Calculated properties

Experiment gives unstrained SrO (Fm-3m) a highest zone-centre phonon of 224 cm⁻¹. rigid-ion Morse (force field) predicts that rock-salt SrO (strained +3.6% in shear between [001] and [110]) (remark: without LO-TO splitting) has a top zone-centre optical mode of 303 cm^-1. DFT-HSE06 gives HfSi₅C₄Ge₂ (P3m1) a calculated E_g of 0.00 eV. PET-OMat-S (machine-learned potential) predicts that Mg₆AlSn (P4/mmm) (remark: without LO-TO splitting) has a top zone-centre optical mode of 245 cm^-1. MACE-MPA-0 (machine-learned potential) gives ordered Hg₀.₂₅Zn₀.₇₅S₀.₂₅Te₀.₇₅ (P3m1) (+1.6% (101̄0) biaxial strain) a lowest ω_opt(Γ) (< 0 if imaginary) of 25.52 cm^-1. SevenNet-0 (machine-learned potential) predicts that PdNiCuSn (I4̄m2) has a B_0 of 149 GPa. Experiment gives unstrained PtCoO2 (delafossite, R-3m) a highest zone-centre phonon of 728 cm⁻¹ (A1g, highest of Raman-active modes only, Raman scattering). PET-OMat-S (machine-learned potential) gives PtCoO2 (R-3m) (+1.5% biaxial strain in the (10-10) plane) (remark: without LO-TO splitting) a top zone-centre optical mode of 667 cm^-1. PET-MAD-S 1.6 (machine-learned potential) gives AlInSbBi (Pmm2) an E_f of -0.13 eV atom⁻¹. vdW-DF3-opt2 gives ZnYGaSn (Pmmm) a mean density of states in a window of roughly ±0.2 eV centred on E_F of 0.447 states/eV per atom. DFT-PBEsol gives Mg4NbPN6 (Cm) (on the lattice of Mg4AsPN6) (remark: without LO-TO splitting) a top zone-centre optical mode of 961 cm^-1. DFT-r2SCAN gives MoSi₂ (P4/mmm) a lowest ω_opt(Γ) (< 0 if imaginary) of 208.6 cm^-1. DFT-PBEsol gives BaAlGaPo4 (I222) (remark: without LO-TO splitting) a top zone-centre optical mode of 279 cm^-1. PET-OMat-S (machine-learned potential) predicts that Cu3WAs2 (P-4m2) (on the lattice of CrCu3As2) has a lowest ω_opt(Γ) (< 0 if imaginary) of 66.88 cm^-1. DFT-HSE06 gives MoPt2-type VPt₂ (Immm) (-1.5% (010) biaxial strain) a calculated E_g of 0.00 eV. DFT-PBEsol gives IrPdAl₄ (C2/m) a mean density of states in a window of roughly ±0.2 eV centred on E_F of 0.237 states/eV per atom, a Drude plasma energy ħω_p averaged over directions of 4.244 eV and a directionally averaged resistivity–mean free path product of 19.32 10⁻¹⁶ Ω m². vdW-DF-C09 gives ScSbO₃ (R3m) an E_f of -2.54 eV atom⁻¹. DFT-PBEsol predicts that BaCa₂Bi₂ (P3̄m1) (remark: without LO-TO splitting) has a top zone-centre optical mode of 170 cm^-1. DFT-r2SCAN gives InAl₂PAs₂ (Imm2) a calculated minimum direct band gap of 2.047 eV. Measurements on Cd3N2 (Ia-3) find a formation enthalpy of 158 kJ/mol (298 K). DFT-HSE06 gives Cd3N2 (R-3c) (remark: doubtful: it includes the strain energy of another functional's geometry) an E_f of 0.60 eV atom⁻¹. MACE-MPA-0 (machine-learned potential) gives MgGeAsP (I2₁2₁2₁) an average volume per atom of 23.8 Å^3/atom. DFT (LDA) gives FeRhPt₄ (Amm2) (remark: doubtful: it includes the strain energy of another functional's geometry) an E_f of -0.03 eV atom⁻¹. DFT-PBEsol predicts that HfTi2FeOs2Al6 (Imm2) (remark: doubtful) has a direction-averaged hole mass m_h (harmonic mean) of 0.647 m0. PET-OMAD-S (machine-learned potential) gives GeSbSe₃ (R3m) (remark: doubtful: it includes the strain energy of another functional's geometry) an E_f of -0.19 eV atom⁻¹. SevenNet-0 (machine-learned potential) gives Sc3Zn2Cd (P4/mmm) a B_0 of 69 GPa. DFT-PBEsol gives HfAu₂Al (P6₃/mmc) a B_0 of 158 GPa.